Cs₂PoO₃ in P-3 by DFT-HSE06 -> computed minimum direct band gap 4.65 eV
CuAlSnSe₄ in I-4 by HSEsol -> computed minimum direct band gap 1.75 eV, mass density 5.10 g/cm^3, decomposition energy ΔE_d (compound minus competing phases) 11 meV per atom
MgCrO₄ in P3₁21 by DFT-PBE -> computed minimum direct band gap 2.79 eV
KMgP in P4/nmm by DFT-PBE -> computed minimum direct band gap 1.72 eV
LiCaAl(OH)₆ in R3 by r²SCAN+rVV10 -> computed minimum direct band gap 5.40 eV
Ba₂CrF₆ in P-1 by DFT-PBEsol -> computed minimum direct band gap 1.16 eV
Na₂ZnO₂ in Pbcn by DFT-HSE06 -> computed minimum direct band gap 3.14 eV
TaOBr3 in P42/mnm by DFT-HSE06 -> computed minimum direct band gap 3.32 eV
CoMnSe₂ in P-4m2 by DFT-HSE06 -> computed minimum direct band gap 2.36 eV
CuCrO(AsO4) in C2/c by DFT-r2SCAN -> computed minimum direct band gap 1.04 eV
CsTlTe in F-43m by DFT-PBE -> computed minimum direct band gap 1.28 eV
CaBrCl in Pnma by DFT-HSE06 -> computed minimum direct band gap 5.58 eV
Bi4Te3Se3 in R3m by DFT-HSE06 -> computed minimum direct band gap 0.68 eV
Sn₂OF₅ in C2/m by DFT-HSE06 -> computed minimum direct band gap 3.89 eV
ZrOsIrGa in F-43m by DFT-r2SCAN -> computed minimum direct band gap 0.21 eV
Na₃Ag₃W₂O₆F₆ in R-3 by r²SCAN+rVV10 -> computed minimum direct band gap 2.95 eV
LiBaF3 in Pm-3m by r²SCAN0 -> computed minimum direct band gap 10.00 eV, mass density 5.37 g/cm^3, decomposition energy ΔE_d (compound minus competing phases) -17 meV per atom [measured: band gap 9.8 eV, density 5.237 g/cm³ (single crystal, 293 K, X-ray density)]
CsPbBr₃ in Cmcm by HSEsol -> computed minimum direct band gap 4.37 eV, mass density 5.03 g/cm^3, decomposition energy ΔE_d (compound minus competing phases) 77 meV per atom [measured: CsPbBr3 (orthorhombic, Pnma): density 4.86 g/cm³]
Cs₂RbInBr₆ in Fm-3m by DFT-HSE06 -> computed minimum direct band gap 3.92 eV
LuYCl₆ in C2 by r²SCAN0 -> computed minimum direct band gap 7.48 eV, mass density 3.16 g/cm^3, decomposition energy ΔE_d (compound minus competing phases) 0 meV per atom
Cs₁₂Ag₆F₁₉ in P1 by DFT-HSE06 -> computed minimum direct band gap 1.88 eV, mass density 4.80 g/cm^3
Sr₂MnP₂ in Ibam by DFT-r2SCAN -> computed minimum direct band gap 1.51 eV
Cu₂BeSiTe₄ in I-42m by DFT-HSE06 -> computed minimum direct band gap 1.06 eV
Ba₂LaInO₅ in P-42m by DFT-HSE06 -> computed minimum direct band gap 2.92 eV
TiSi₂O₆ in C2 by DFT-HSE06 -> computed minimum direct band gap 6.19 eV, mass density 2.47 g/cm^3, decomposition energy ΔE_d (compound minus competing phases) 36 meV per atom
P₂SeS₂ in P4₃2₁2 by DFT-HSE06 -> computed minimum direct band gap 2.82 eV
K₂Cu₃InS₄ in C222 by DFT-PBE -> computed minimum direct band gap 0.63 eV
Pb2ZnWO6 in C2 by r²SCANh -> computed minimum direct band gap 3.97 eV, mass density 9.12 g/cm^3
CaCuAs in P6₃/mmc by DFT-HSE06 -> computed minimum direct band gap 1.20 eV, mass density 4.91 g/cm^3, decomposition energy ΔE_d (compound minus competing phases) -130 meV per atom
RbMnSbSe₃ in Cmc2₁ by DFT-HSE06 -> computed minimum direct band gap 1.26 eV
elpasolite Cs₂KLuF₆ by DFT-HSE06 -> computed minimum direct band gap 8.37 eV, mass density 4.65 g/cm^3, decomposition energy ΔE_d (compound minus competing phases) -20 meV per atom
alpha-AgF2 in Pbca by r²SCANh -> computed minimum direct band gap 2.12 eV, mass density 5.83 g/cm^3 [measured: band gap 2.2 eV (alpha-AgF2, ceramic, spectroscopic ellipsometry), density 5.942 g/cm³ (293 K)]